First-principles data

Ca3PI3 (space group I4132) by r2SCAN => atomic volume 33.9 Å3/atom; vs experiment: volume 33.35 Å³/atom (diffraction)
Be4Se3Te (space group R3m) by r²SCAN+rVV10 => atomic volume 18.4 Å3/atom
As4CdMg (space group P21/c) by r2SCAN => mass per unit volume 4.44 g cm⁻³, energy above the lowest-energy combination of other phases 45 meV atom⁻¹, crystal binding energy relative to isolated atoms 2.64 eV atom⁻¹
F15Ge5NbO (space group P1) by HSE06 => calculated minimum direct energy gap 4.69 eV, calculated fundamental gap including spin–orbit effects 4.65 eV
N8Sc4Ti3W (space group R-3m) by r2SCAN => modulus of rigidity (G) 185 GPa, Young's modulus of elasticity 451 GPa
CdMg2Se3 (space group Cc) by HSEsol => calculated minimum direct energy gap 2.79 eV, calculated fundamental gap including spin–orbit effects 2.66 eV, mass per unit volume 4.15 g cm⁻³, energy above the lowest-energy combination of other phases 21 meV atom⁻¹
Ca2MgSi2 (space group P4/mbm) by r2SCAN => E_form -0.46 eV atom⁻¹
(10-10) CTa2 surface (space group P63mc) by PBEsol => surface formation energy 3.06 J/m²